DFT results

Cu2Pt [P-3m1], (11-20) face, 5.4 Å thick layer
functional: SevenNet-l3i5 (machine-learned potential)
surface energy γ: 1.88 J m⁻²

orthorhombic B2Ru, neutral carbon interstitial (C_{i}), 24-atom cell, B-rich growth conditions
functional: r²SCAN
defect formation energy: 5.47 eV

GeN4SiZn2 [Pc]
functional: PBEsol
average distance from Ge to its 4 nearest neighbors: 1.861 Å
average distance from Si to its 4 nearest neighbors: 1.754 Å

MoSi4Ti [P2/c]
functional: r²SCAN
theoretical bandgap energy: 0.00 eV

Cu2GaAlO4 [C2/m], Cd substituting for Al, under +2.4% of biaxial strain in the (10-10) plane, 1 in 4
functional: HSE06+D3(BJ)-ATM
theoretical largest E_g near the Fermi energy: 1.691 eV
theoretical highest occupied to lowest unoccupied eigenvalue gap: 0.000 eV
total spin magnetic moment of the cell: 1 μB
highest spin moment of any atom: 0.188 μB
experiment: undoped CuAl0.5Ga0.5O2 (alloy, R-3m): band gap 2.84 eV (optical absorption)

GeSe8Sn3 [P-3m1], 2D sheet, thickness 1 layer
functional: HSEsol
electron affinity χ: 5.42 eV

Hf3O8Zr [I-42m], neutral hafnium-site vacancy (VHf) (site 2 of 2), 24-atom supercell, referenced to the pure elements
functional: vdW-DF-cx
remark: doubtful: it includes the strain energy of another functional's geometry
defect formation energy: 16.74 eV

GeSi5 [Imm2], (100) surface, 3.9 Å film, hydrogen-capped
functional: PBEsol
E_surf with the bulk solid and H2 molecules as reference states: 0.198 J m⁻²

Cd3Mg2Te6Zn [C222], substitutional antimony on the tellurium site (SbTe) (next to 2 Cd, 1 Mg and 1 Zn), 8.33% Sb doping
functional: PBE
remark: doubtful: the moment doesn't fit the electron count, so bands are partly filled on this k-mesh
total spin magnetic moment of the cell: 0.658 μB
highest spin moment of any atom: 0.136 μB

RhRu3 [Cmcm], (001) face, 8.6 Å thick layer
functional: LDA
remark: doubtful: it includes the strain energy of another functional's geometry
surface energy γ: 3.04 J m⁻²

CsI, (110) film, about 10 Å thick, with Rb for the outermost Cs
functional: HSE06
theoretical E_g^dir: 3.856 eV

AsGaInN [P3m1]
functional: PBE
lattice parameter along the a axis: 3.710 Å
cell length c: 6.617 Å
volumetric mass density: 5.756 g/cc
nearest-neighbor distance averaged over all atoms: 2.278 Å
closest atom–atom distance: 2.189 Å

AuPd [P-6m2], (11-20) face, 4.2 Å thick layer
functional: PBEsol
surface energy γ: 1.66 J m⁻²

C3GeSi4 [P-43m]
functional: PBE
remark: doubtful
DOS near E_F (about ±0.4 eV): 0.111 states/eV per atom

CdI2-type Se2Sn, 2D sheet, 4L
functional: LDA
electron affinity χ: 5.64 eV
experiment: Se2Sn (P-3m1): electron affinity 5.18 eV (n-type)

MgSr [Pm-3m], (110) face, 8.9 Å thick layer
functional: LDA
theoretical bandgap energy: 0.00 eV

NZr [P6_3/mmc], (10-10) face, 5.5 Å thick layer
functional: PBE
DOS near E_F (about ±0.2 eV): 0.408 states/eV per atom

Au [Fm-3m]
functional: r²SCAN
DOS near E_F (about ±0.2 eV): 0.276 states/eV per atom
Fermi-surface average of v_F: 14.15 10⁵ m/s

AlGaP2 [P3m1], (11-20) face, 7.8 Å thick layer
functional: MS2
ionization energy: 5.97 eV

Ge4ScTa [F222]
functional: r²SCAN
remark: doubtful: it includes the strain energy of another functional's geometry
formation energy per atom: -0.31 eV/atom

Cd2SSe [P3m1]
functional: PBE
theoretical largest E_g near the Fermi energy: 0.744 eV
theoretical highest occupied to lowest unoccupied eigenvalue gap: 0.744 eV

GaIn4P2Sb3 [Cm], neutral hydrogen interstitial (H_{i}), 30 atoms per supercell
functional: PBE
largest displacement magnitude among host-lattice atoms: 0.830 Å

Se8TiWZr2 [C2/m], 2D sheet, thickness 1 layer
functional: rev-vdW-DF2
cleavage energy: 0.40 J m⁻²

C4GeSi9 [Cm], substitutional arsenic on the silicon site (AsSi) (site 4 of 9), 1 of 18 replaced
functional: PBEsol
remark: doubtful: it relaxed to a cell whose proportions differ from the given one's by over 8%
ΔE_sub: 0.78 eV